First-principles data

When ordered Si0.5Sn0.5 (R-3m) (+2% (11-20) biaxial strain, out-of-plane dimension fixed) is calculated with GFN1-xTB (tight binding) (remark: without LO-TO splitting), the highest zone-center phonon is 447 cm-1.
In the lab, AuMn (CsCl type, tetragonally distorted at room temperature, P4/mmm) shows an ordered moment of 4.6 μB (for Mn, extrapolated to 0 K). We ran MS2 on AuMn (Pm-3m) (remark: not the ground state) and found that its density of states within about 0.2 eV of the Fermi level is 0.452 states/eV per atom, its mean Fermi velocity is 8.372 10⁵ m/s, its spin polarisation near the Fermi level is -33.51 % and its largest spin moment on one atom is 3.968 μB.
In experiments on unstrained Hf2Cu (I4/mmm), the volume is 18.64 Å³/atom (diffraction). We ran PET-MAD-S 1.6 (machine-learned potential) on C11b Hf2Cu ([001] axis strained uniaxially by +2.4%) and found that its volume is 18 Å³/atom.
When Cs2AlGaS4 (C2) (-2.4% biaxial strain in the (001) plane) is calculated with PBEsol, the hole mass (harmonic mean over directions) is 1.832 m_e, the energy relative to the unstrained cell is 4.301 meV/atom and the mean in-plane stress, positive in tension is -0.838 GPa.
Experimentally, SrH2 (Pnma) has a volume of 14.93 Å³/atom (293 K, diffraction). We ran r²SCAN on SrH2 (strontium dihydride) (Fm-3m) and found that its volume is 17 Å³/atom.
We ran PBE on ScTi3N4 (Pm-3m) and found that its formation energy is -1.8 eV/atom.
Measurements on KF (Fm-3m) find a band gap of 10.7 eV (rocksalt). We ran HSE03 on rock-salt potassium fluoride and found that its calculated smallest direct gap is 7.681 eV.
When Ru7Ni3 (Amm2) is calculated with PBE, the volume is 13 Å³/atom.
When WMoO4 (P-6m2) (+0.5% uniaxial strain along [1-100]) is calculated with PET-MAD-S 1.6+D3(BJ) (machine-learned potential) (remark: without LO-TO splitting), the highest zone-center phonon is 779 cm-1.
We ran rev-vdW-DF2 on Sb4NBr (P3m1) (on the lattice of Sb4NI) and found that its mean distance to the nearest neighbour is 2.771 Å and its mean distance from the Br site to its first shell of neighbours is 3.549 Å.
When In2GaSb3 (I-4m2) is calculated with PBE, the bulk modulus is 39 GPa.
We ran PBE on Pt5Ga3 (Cmmm) (at 5 GPa) and found that its longest distance from Pt to its first shell of neighbours is 3.120 Å and its change in volume is -2.464 %.
When CaO (Fm-3m) is measured, the optical gap is 6.9 eV (at an unstated temperature). We ran GW (G0W0 from PBE) on rock-salt CaO (Fm-3m) and found that its calculated band gap is 5.9 eV.
We ran PBE on LaBiAl2O6 (P4/mmm) and found that its electron effective mass is 0.42 m_e.
When AgRu (P-6m2) is calculated with PET-OMat-S (machine-learned potential), the volume is 16 Å³/atom.
When Al2GaPAs2 (Imm2) is calculated with PBEsol, the hole mass (harmonic mean over directions) is 0.220 m_e.